Within r2SCAN, Rh2MoO6 [P4_2/mnm] is found to have a shear modulus of 69 GPa and an E-modulus of 189 GPa.

Within r2SCAN, CrGe2 [I4/mmm] is found to have a shear modulus of 61 GPa and an E-modulus of 138 GPa.

Within r2SCAN, Y3ZrN4 [Cmmm] is found to have a shear modulus of 144 GPa and an E-modulus of 345 GPa.

Within r2SCAN, TiV3C4 [Pm-3m] is found to have a shear modulus of 221 GPa and an E-modulus of 535 GPa.

Within r2SCAN, Ta3AlC2 MAX phase is found to have a shear modulus of 171 GPa and an E-modulus of 413 GPa.

Within r2SCAN, AcCu2Al5 [Immm] is found to have a shear modulus of 65 GPa and an E-modulus of 158 GPa.

Within r2SCAN, Ti2Sn3 [Cmce] is found to have a shear modulus of 52 GPa and an E-modulus of 132 GPa.

LaInO [P4/nmm] was studied in r2SCAN, where its shear modulus equals 15 GPa and its E-modulus equals 42 GPa.

Within r2SCAN, Pd6Cu3Sn [P2_1/m] is found to have a shear modulus of 40 GPa and an E-modulus of 111 GPa.

Within r2SCAN, Cu3Sn [Cmcm] is found to have a shear modulus of 48 GPa and an E-modulus of 127 GPa. Experiment gives it a shear modulus of 46.7 GPa (by the pulse-echo method) and a Young's modulus of 123.2 GPa (by the pulse-echo method).

Within r2SCAN, SrAl2Sb2O7 [R32] is found to have a shear modulus of 27 GPa and an E-modulus of 72 GPa.

Nb4AlC3 MAX phase was studied in r2SCAN, where its shear modulus equals 154 GPa and its E-modulus equals 376 GPa. Experiment gives Nb4AlC3 (P63/mmc) a shear modulus of 127 GPa (413 MAX phase) and a Young's modulus of 306 GPa (413 MAX phase).

HfZrC [C2/m] was studied in r2SCAN, where its shear modulus equals 62 GPa and its E-modulus equals 162 GPa.

Within r2SCAN, YThN2 [P4/mmm] is found to have a shear modulus of 103 GPa and an E-modulus of 259 GPa.

HfZr2N [C222_1] was studied in r2SCAN, where its shear modulus equals 73 GPa and its E-modulus equals 187 GPa.

Within r2SCAN, pyrochlore scandium disilicate [Fd-3m] is found to have a shear modulus of 165 GPa and an E-modulus of 410 GPa. As measured, Sc2Si2O7 (beta (type C), C2/m) has a Young's modulus of 229 GPa (ceramic, 300 K, nanoindentation).

MgTa2Ni9 [P4/mmm] was studied in r2SCAN, where its shear modulus equals 105 GPa and its E-modulus equals 268 GPa.

Within r2SCAN, Ti7Al [P-6m2] is found to have a shear modulus of 55 GPa and an E-modulus of 142 GPa.

Within r2SCAN, Nb5Se4 [I4/m] is found to have a shear modulus of 54 GPa and an E-modulus of 141 GPa.

AlTiN2 [P4/mmm] was studied in r2SCAN, where its shear modulus equals 203 GPa and its E-modulus equals 490 GPa. As measured, Ti0.5Al0.5N (alloy) has a Young's modulus of 450 GPa (film, sputtered coating, approximate value, residual stress -1.5 GPa).

Zr3Pd4Bi4 [P-43m] was studied in r2SCAN, where its shear modulus equals 38 GPa and its E-modulus equals 100 GPa.

Within r2SCAN, In3GaN4 [Cm] is found to have a shear modulus of 65 GPa and an E-modulus of 171 GPa.

thortveitite-type calcium pyroarsenate was studied in r2SCAN, where its shear modulus equals 39 GPa and its E-modulus equals 102 GPa.

Hf3Rh2C2 [I4/mmm] was studied in r2SCAN, where its shear modulus equals 119 GPa and its E-modulus equals 303 GPa.

YFe2Si2 [I4/mmm] was studied in r2SCAN, where its shear modulus equals 73 GPa and its E-modulus equals 183 GPa.

Within r2SCAN, HfZr5C5 [Cm] is found to have a shear modulus of 151 GPa and an E-modulus of 359 GPa.

Within r2SCAN+rVV10, MgNi2O3 [Immm] is found to have a shear modulus of 116 GPa and an E-modulus of 292 GPa.

Ta6Co16Si7 G phase was studied in r2SCAN, where its shear modulus equals 141 GPa and its E-modulus equals 355 GPa.

Within r2SCAN, tetragonal gadolinium molybdate is found to have a shear modulus of 31 GPa and an E-modulus of 79 GPa.

Ti4Pd [I4/mmm] was studied in r2SCAN, where its shear modulus equals 43 GPa and its E-modulus equals 115 GPa.

LaCuSb2 [P4/nmm] was studied in r2SCAN+rVV10, where its shear modulus equals 31 GPa and its E-modulus equals 82 GPa.

HfPd2Al5 [I4/mmm] was studied in r2SCAN, where its shear modulus equals 84 GPa and its E-modulus equals 208 GPa.